Simulation summary

HSE run on tetragonal dibarium germanate (Ba2GeO4) (I4/mmm), substitutional Y impurity at the Ba site (Y_Ba), 1 of 10 replaced finished: calculated widest gap near the Fermi level = 3.556 eV, calculated gap between filled and empty levels = 0.000 eV
GGA-PBEsol run on zircon-type yttrium vanadate, substitutional As impurity at the vanadium site (As_V), 1 of 8 replaced finished: calculated widest gap near the Fermi level = 3.050 eV, calculated gap between filled and empty levels = 3.050 eV [experimental value: undoped YVO4 (zircon, I41/amd): band gap 3.8 eV (single crystal, optical absorption and reflectance)]